Cu6SbAsSe8 (Amm2), +0.75% biaxial strain in the (001) plane
functional: PET-OMat-S (machine-learned potential)
volume: 23 Å3/atom

ordered Mg0.2Cd0.2Zn0.6Te (#160)
functional: MACE-MPA-0+D3(BJ) (machine-learned potential)
G_Hill: 15.69 GPa
Young's modulus (Voigt–Reuss–Hill average): 42.37 GPa
C11: 72.93 GPa
C12: 35.62 GPa
C13: 30.90 GPa
C33: 83.16 GPa

Fe5W3 (#229)
functional: PET-OMat-S (machine-learned potential)
lowest zone-center optical phonon frequency (negative if imaginary): 78.74 cm^-1

Pt3PdGeSi3 (#6), +0.5% (010) biaxial strain
functional: DFT (r2SCAN)
volume: 15 Å3/atom

ordered SnS0.5Se1.5 (#164), +3% (0001) biaxial strain
functional: MACE-MPA-0+D3(BJ) (machine-learned potential)
E_strain: 16.23 meV/atom
average in-plane normal stress (+ tensile, − compressive): 3.281 GPa

ZrNi7Si8 (#65)
functional: DFT (PBEsol)
volume: 12 Å3/atom

WMoO6 (P21)
functional: PET-OMAD-S (machine-learned potential)
remark: without LO-TO splitting
ω_max(Γ): 1003 cm^-1

PbSi5N8 (Pm)
functional: DFT (PBEsol)
average of the 4 shortest interatomic distances from the Pb site: 2.082 Å

AuCNS (#186)
functional: DFT (r2SCAN)
remark: without LO-TO splitting
ω_max(Γ): 2231 cm^-1

Sc2RuFeO6 (#12)
functional: SCAN
net magnetization: 0.6 μB/atom

fluorite-type strontium chloride (#225)
functional: DFT (r2SCAN)
ν_VRH: 0.321
isotropic aggregate VP: 4.355 km/s
transverse wave speed cT in a polycrystalline solid: 2.235 km/s
Debye temperature ΘD from the average sound velocity: 243.9 K
measured: Poisson's ratio = 0.313 (fluorite, single crystal, 300 K, isotropic Hill average from single-crystal elastic constants, ultrasonic pulse), longitudinal speed of sound = 4.284 km/s (fluorite, single crystal, 298 K, isotropic Hill average from single-crystal elastic constants, Brillouin scattering), transverse speed of sound = 2.173 km/s (fluorite, 298 K, isotropic Hill average from single-crystal constants, Brillouin scattering elastic constants), Debye temperature = 224 K (fluorite, calorimetric, from low-temperature specific heat)

In6Se7 (#11)
functional: DFT (PBEsol)
unit-cell parameter a: 9.405 Å
length of lattice vector b: 4.069 Å
lattice parameter c: 17.50 Å
density ρ: 6.262 g/cm3
mean nearest-neighbour distance: 2.721 Å
β (conventional cell): 100.6 degrees
measured: a = 9.433, b = 4.068 Å (300 K, powder X-ray diffraction, on the paper's own axes)

Ag3Sb (P-6m2), +1% biaxial strain in the (0001) plane
functional: AM05
E_strain: 1.307 meV/atom
average in-plane normal stress (+ tensile, − compressive): 1.116 GPa

ScAlO3 (R32)
functional: DFT (r2SCAN)
volume: 10 Å3/atom
measured: ScAlO3 (Pnma): volume = 9.30 Å³/atom (293 K, diffraction)

hcp tin (#194), under 4.5 GPa
functional: WC
remark: doubtful
avg. Fermi velocity vF: 13.40 10⁵ m/s

Hf2TaMoSi4 (#25)
functional: DFT (PBEsol)
volume: 16 Å3/atom

gallium phosphide (GaP) (#205)
functional: GFN1-xTB (tight binding)
bulk elastic modulus: 64 GPa
measured: GaP (cubic, F-43m): bulk modulus = 89 GPa

AuAg2Cd (#225)
functional: MACE-MPA-0 (machine-learned potential)
C11: 81.23 GPa
C12: 89.96 GPa
C44: 50.61 GPa

AlInO3 (#167)
functional: DFT (PBE)
bulk elastic modulus: 180 GPa

ordered Zr2In0.5Al0.5C (#187)
functional: DFT-LDA
electronic density of states near the Fermi level (within about 0.2 eV): 0.309 states/eV per atom

tungsten trisulfide (WS3) (#221), +1.2% (111) biaxial strain
functional: rev-vdW-DF2
remark: doubtful
lowest zone-center optical phonon frequency (negative if imaginary): 46.72 cm^-1

LiAgFeTe2 (#12), under 6 GPa
functional: DFT (PBEsol)
remark: not the ground state
volume: 22 Å3/atom

IrAl3 (#12)
functional: DFT (PBEsol)
density ρ: 7.827 g/cm3
mean nearest-neighbour distance: 2.606 Å
unit-cell parameter a: 8.820 Å
length of lattice vector b: 2.904 Å
lattice parameter c: 4.576 Å
β (conventional cell): 98.48 degrees

Mg3InGaO6 (R3m)
functional: DFT (PBE)
conduction-band effective mass: 0.29 mₑ

ScGa3O6 (R3)
functional: DFT (PBEsol)
ΔHf: -2.4 eV per atom

zinc-blende Sn0.5Ge0.5
functional: DFT (r2SCAN)
density ρ: 5.525 g/cm3
mean nearest-neighbour distance: 2.653 Å
unit-cell parameter a: 6.127 Å
smallest separation between any tin atom and another atom: 2.653 Å

Zr3Si3N8 (R-3m)
functional: PET-OMat-S (machine-learned potential)
ΔHf: -1.0 eV per atom

ordered Ga0.5Al0.5N (#8), +2% (010) biaxial strain
functional: DFT (PBEsol)
computed bandgap energy: 2.4 eV

Ca2CuB2O6 (R-3m), at 12 GPa
functional: PW91
net magnetization: 0.1 μB/atom

ordered Sr0.5Ca0.5Hg2Bi2 (#10), at the lattice parameters of SrCaCd4Bi4
functional: DFT (PBE)
remark: doubtful
electronic density of states near the Fermi level (within about 0.2 eV): 0.146 states/eV per atom

BaCaOS (#63)
functional: DFT (PBEsol)
volume: 23 Å3/atom

YSc3Al3N7 (#160)
functional: PET-OMAD-S (machine-learned potential)
ΔHf: -1.6 eV per atom